Calculated properties

crystal	symmetry	case	functional	remark	result	experimental value
KBaBi	F-43m	-	PBEsol	-	computed minimum vertical band gap 1.273 eV	-
Sr₂Pd₂Au₂SiGe₃	C2	-	vdW-DF	doubtful: it includes the strain energy of another functional's geometry	formation energy referenced to the I4̄m2 phases of SrPdAuSi₂ and SrPdAuGe₂ -2.606 meV per atom	-
AgAuS₂	C2/m	uniaxially strained by -1% along [100]	HSE06+D3(BJ)	-	lowest zone-center optical phonon frequency (negative if imaginary) 37.10 cm-1	-
Pb₄SSeTe₂	R3m	-	r2SCAN	without LO-TO splitting	ω_max(Γ) 190 cm-1	-
NiAs-type titanium monoselenide	-	+2% (112̄0) biaxial strain	PBEsol	-	lowest zone-center optical phonon frequency (negative if imaginary) 165.5 cm-1	-
SrCaZnAs2	Cmc21	+0.8% biaxial strain in the (100) plane	PBEsol	-	E(ε) − E(0) 0.836 meV per atom; half-trace of the in-plane stress tensor (compression negative) 0.684 GPa	-
Cd₃Zn₃S₄Te₂	P3m1	-	PBEsol+D3(BJ)	doubtful: it includes the strain energy of another functional's geometry	formation energy from the elements -0.6 eV/atom	-
RbGaGe	P63/mmc	on the lattice of KGaGe	r2SCAN0	-	computed band-gap energy 1.4 eV	-
AlAgZn	P-6m2	on the lattice of MgAgZn	r2SCAN	-	lowest zone-center optical phonon frequency (negative if imaginary) -31.16 cm-1	-
AlGa₃P₂Sb₂	C2	-2% (100) biaxial strain	r2SCAN	-	computed band-gap energy 1.3 eV	-
YCu₄Ga₂	I4/mmm	lattice fixed to that of YCu₄Al₂	PBEsol	-	phonon-limited in-plane resistivity ρab at 300 K 18.36 μΩ·cm; e-ph resistivity at 300 K (I ∥ c) 17.29 μΩ·cm; EPC constant λ 0.377; electron mean free path at 300 K 8.216 nm	-
ScRhIn₅	P4/mmm	-	r2SCAN	-	formation energy from the elements -0.5 eV/atom	-
La₂GaTe	P4/mmm	-	HSE06	-	formation energy from the elements -1.2 eV/atom	-
ZnWO4	P2/c	+2% uniaxial strain along [010]	MACE-MPA-0+D3(BJ) (machine-learned potential)	without LO-TO splitting	ω_max(Γ) 852 cm-1	unstrained ZnWO4 (P2/c): highest zone-centre phonon = 906 cm⁻¹ (Raman spectroscopy)
Au₂AgPd₂Sn	P4̄m2	-	LDA	doubtful: it includes the strain energy of another functional's geometry	formation energy from the elements 0.1 eV/atom	-
Cs2GeCl4Br2	I4/mmm	-	HSE06	-	computed band-gap energy 3.0 eV	-
Hf3TiSe5Te3	P3m1	-	LAK	-	N(E) within ~0.4 eV of EF 0.252 states/eV per atom	-
LuIr	P63/mmc	-	PBEsol	-	elastic tensor component C13 120.2 GPa; elastic tensor component C33 237.2 GPa; elastic tensor component C44 53.60 GPa; νH 0.344; longitudinal wave velocity of the polycrystalline aggregate 3.597 km s⁻¹; aggregate shear-wave velocity VS 1.753 km s⁻¹	-
Al4NP2As	Pmm2	-0.5% uniaxial strain along [001]	WC	-	computed minimum vertical band gap 0.818 eV	-
Mn₂Fe₂Ni	I4mm	uniaxially strained by -0.5% along [001]	MEAM (force field)	-	lowest zone-center optical phonon frequency (negative if imaginary) 94.89 cm-1	-
Mg₂CdZn₃O₆	P3m1	-	PBEsol	-	ε(0) 20	-
Mg₂WO₅	Cmcm	-	r2SCAN	-	atomic volume 12 A^3/atom	-
BaLa₂S₄	Fd3̄m	-	PBEsol+D3	doubtful: it includes the strain energy of another functional's geometry	formation energy from the elements -2.2 eV/atom	-
SrBrCl	P4/mmm	2:2 superlattice	r2SCAN	-	crystallographic density Dx 3.605 g/cm^3; average distance from each atom to its closest neighbor 3.107 angstrom; cell length a 5.097 angstrom; unit-cell parameter c 14.39 angstrom; average bond length from Cl to its 4 closest atoms 3.070 angstrom; average bond length from Br to its 4 closest atoms 3.171 angstrom	-